First-principles data

ordered Sn$_{0.5}$Ge$_{0.5}$Si$_2$N$_4$ (Pm, #6), biaxially strained by -1.5% in the (001) plane
functional: GFN1-xTB (tight binding)
volume: 11.4 Å^3/atom

Cu2ZnSnO4 (P-3m1)
functional: DFT-LDA
DOS spin polarization near E$_F$: -29.81 %
highest spin moment of any atom: 0.146 μ_B

InAl$_2$As$_3$ (I$\bar{4}$m2, #119)
functional: GGA-PBEsol
lowest zone-centre optic mode frequency (negative when imaginary): 60.18 cm^-1

Mn$_3$Pd (P$\bar{6}$m2, #187)
functional: GGA-PBEsol
remark: doubtful
mass density: 9.737 g/cm³
avg. NN distance r$_{NN}$: 2.440 Å
length of lattice vector a: 2.559 Å
c: 8.157 Å
⟨d⟩ from the Mn site to its 12 NNs: 2.519 Å

cubic rubidium copper trifluoride
functional: GGA-PBEsol
DOS within ~0.4 eV of E$_F$: 0.328 states/eV per atom

KYS$_2$ (R$\bar{3}$m, #166)
functional: DFT-LDA
volume: 24.0 Å^3/atom
lab value: volume = 25.54 Å³/atom (293 K, diffraction)

NaTlZn$_2$F$_6$ (Pmm2, #25)
functional: GGA-PBEsol
bulk elastic modulus: 76 GPa

CdIn$_2$S$_4$ (cadmium thioindate) (Aem2, #39)
functional: r2SCAN meta-GGA
computed energy band gap: 1.70 eV
lab value: CdIn2S4 (thiospinel, Fd-3m): band gap = 2.3 eV (powder, UV-vis/NIR diffuse reflectance)

ordered Mg$_{0.5}$Hg$_{0.5}$Se (R3m, #160)
functional: DFT-LDA
volume: 26.6 Å^3/atom

MgCd2NiO4 (P3m1)
functional: GGA-PBEsol
total magnetic moment per atom: 0.26 Bohr magnetons per atom

CdHgTe2 (R3m)
functional: Stillinger-Weber (force field)
volume: 33.8 Å^3/atom

MoSSe (P-6m2), +1% uniaxial strain along [0001], other dimensions held
functional: SevenNet-l3i5+D3(BJ) (machine-learned potential)
lowest zone-centre optic mode frequency (negative when imaginary): 14.83 cm^-1

BaSrSnTiO$_6$ (Pmmm, #47)
functional: r2SCAN meta-GGA
remark: doubtful
conduction-band effective mass: 3.46 m_e

ordered In$_{0.5}$Al$_{1.5}$O$_3$ (R3, #146)
functional: PBE+D3(BJ)
conduction-band effective mass: 0.36 m_e

Fe2NiP2O8 (P21/c)
functional: r2SCAN meta-GGA
total magnetic moment per atom: 0.00 Bohr magnetons per atom

ordered Mg$_{0.5}$Zn$_{0.5}$O (P3m1, #156), biaxially strained by +3% in the (0001) plane
functional: r2SCAN meta-GGA
remark: doubtful: it includes the strain energy of another functional's geometry
E$_{strain}$: 21.94 meV/atom

Ba2TiRuO6 (P4/mmm), +1.5% biaxial strain in the (100) plane
functional: HSE06 hybrid DFT
computed energy band gap: 0.00 eV

ordered VSe$_{1.5}$Te$_{0.5}$, two-dimensional structure
functional: PET-OMat-S (machine-learned potential)
in-plane ⟨Y$_{2D}$⟩: 59.93 N/m

Al$_2$B$_3$N$_2$P$_3$ (Cm, #8), +1.5% uniaxial strain parallel to [010]
functional: DFT-LDA
DOS within ~0.2 eV of E$_F$: 0.119 states/eV per atom
axial stress under uniaxial loading (tensile positive): 4.509 GPa

In$_2$AsAlN$_4$ (Pm, #6)
functional: TPSS
remark: doubtful: this method may have relaxed the cell to another structure than the given one
volume: 14.1 Å^3/atom

Hg$_2$Mn$_2$N (Cmmm, #65)
functional: PET-OMat-S (machine-learned potential)
volume: 18.3 Å^3/atom

ZrTe2, sheet, +1.5% biaxial strain in its plane
functional: revPBE
remark: doubtful
work function φ: 4.80 eV

CuAu-ordered Ga$_{0.5}$Al$_{0.5}$N
functional: GGA-PBE
C33: 263.4 GPa
C44: 158.9 GPa

Ni$_2$Ge (dinickel germanide) (P6$_3$/mmc, #194), same cell size and shape as Ni$_2$In
functional: revTPSS
total magnetic moment per atom: 0.00 Bohr magnetons per atom